DFT results

## ordered Sn0.5Ge0.2Si0.3 (R3m, No. 160)
MACE-MPA-0 (machine-learned potential) results
Hill shear modulus: 16.84 GPa
VRH Young's modulus: 45.89 GPa
elastic stiffness c11: 77.83 GPa
elastic stiffness c12: 41.96 GPa
elastic stiffness c13: 41.84 GPa
elastic stiffness c33: 97.15 GPa

## alpha-quartz SiO2 (P3121), (0001) surface, 9.1 Å film
PW91 results
E_vac − E_CBM: 4.79 eV
measured: SiO2 (phase not stated): electron affinity = 0.9 eV

## geikielite (MgTiO3) (R-3), (0001) surface, 9.4 Å film
HSEsol results
calculated lowest direct band-gap energy E_dir: 3.784 eV
measured: bulk MgTiO3 (geikielite, R-3): band gap = 3.7 eV

## CdHgSSe (P3m1, No. 156), point defect I_Se, substituted fraction x = 1/9
SevenNet-l3i5 (machine-learned potential) results
substitution energy E_sub: -0.04 eV

## rock-salt ScSb(001) slab (Fm-3m, No. 225), 8.8-Å-thick slab
PW91 results
calculated E_gap: 0.00 eV

## ordered WGe0.75Si1.25 (Pm, No. 6), point defect V_Si^× (site 5 of 5), 24 atoms/cell
PBEsol results
mean outward displacement of first-shell atoms from the defect site: -0.031 Å
greatest distance moved by any host atom: 0.179 Å

## LaRh2B2C (I4/mmm, No. 139)
PBEsol results
N(E) within ~0.4 eV of E_F: 0.374 states/eV per atom

## NbMo(110) slab (Pm-3m, No. 221), 6.8-Å-thick slab
PBE results
mean distance to the closest neighbouring atom: 2.748 Å
z_max − z_min of the slab's atomic positions: 4.473 Å
shortest nearest-neighbor distance: 2.739 Å

## TaSiC2 (P3m1, No. 156), point defect V_C^× (site 4 of 6), 36 atoms/cell
PBE results
N(E) within ~0.4 eV of E_F: 0.308 states/eV per atom

## Hf3Zr3C2N2 (P1), neutral N interstitial, 30-atom cell
r2SCAN results
N(E) within ~0.4 eV of E_F: 0.354 states/eV per atom

## ordered Mg0.5Zn0.5O(110) slab (P4/mmm, No. 123), 4.2-Å-thick slab
PBE results
calculated lowest direct band-gap energy E_dir: 2.657 eV
measured: Mg0.5Zn0.5O (alloy, P63mc): band gap = 4.5 eV (film)

## TiO2-II(001) slab, 9.8-Å-thick slab
HSE06 results
calculated lowest direct band-gap energy E_dir: 4.037 eV
measured: bulk TiO2 (anatase, I41/amd): smallest direct gap = 3.5 eV

## orthorhombic CaCl2(001) slab (Pnnm, No. 58), 6.2-Å-thick slab
rSCAN results
E_vac − E_CBM: 1.50 eV

## ordered In0.8Ga0.2P(11-20) slab (R3m, No. 160), 4.2-Å-thick slab
SevenNet-0+D3(BJ) (machine-learned potential) results
surface energy σ: 0.69 J m⁻²

## Ge2Sb4Se3Te5 (Cm, No. 8), nanosheet, 2-layer stack
r2SCAN+rVV10 results
remark: doubtful: the gap is so narrow that the bands may be crossed or inverted
calculated lowest direct band-gap energy E_dir: 0.079 eV

## SnPtSSe3 (Pm)
rev-vdW-DF2 results
mean spacing of neighbouring layers: 5.538 Å

## Hf3WAl2C2 (P3m1, No. 156)
SCAN results
remark: doubtful: it includes the strain energy of another functional's geometry
ΔH_f: -0.58 eV/atom

## In2Si2O7 (C2/m)
LDA results
shortest nearest-neighbor distance: 1.612 Å

## ordered Ta1.5Nb0.5O5 (Pm, No. 6), point defect V_O^× (site 7 of 10), 28 atoms/cell
HSE06@PBE results
calculated widest DOS gap near the Fermi level E_F: 3.557 eV
calculated gap between the highest occupied and lowest unoccupied levels: 1.367 eV

## HfSe2 (P6_3/mmc, No. 194), nanosheet, 3-layer stack
PBE results
calculated E_gap: 0.26 eV
measured: bulk HfSe2 (phase not stated): band gap = 1.13 eV (indirect, bulk)

## HfSnO4(001) slab (P2_1/c, No. 14), 5.4-Å-thick slab
PBE0@PBE results
calculated E_gap: 4.79 eV

## LiCo3Fe3Ge4 (R3m)
WC results
remark: doubtful: it includes the strain energy of another functional's geometry
ΔH_f: -0.19 eV/atom

## ordered GaP0.2As0.8 (R3m, No. 160)
PBE results
remark: without LO-TO splitting
highest Γ-point phonon frequency: 345 cm⁻¹

## 3R-MoSe2 (R3m), sheet, 1 layer
MS2 results
E_vac − E_CBM: 3.96 eV